* monoclinic ordered Hf0.5Zr0.5S2 (space group C2/m, #12): PBE+D3(BJ) average volume per atom 21.7 Å³ per atom
* wolframite-type ZnWO4(0 0 1) slab, 12.3 Å thick layer: WC (remark: doubtful: it includes the strain energy of another functional's geometry) surface energy 1.10 J/m²
* LiCuCl2 (space group P3m1): PET-OMAD-S (machine-learned potential) c44 5.72 GPa
* graphite (C) (space group P63/mmc), sheet, 1 layer: MS2 (remark: doubtful) work function 4.04 eV [lab value: C (P63/mmc): work function 4.8 eV (film, 7 layers, Kelvin probe force microscopy in ultra-high vacuum)]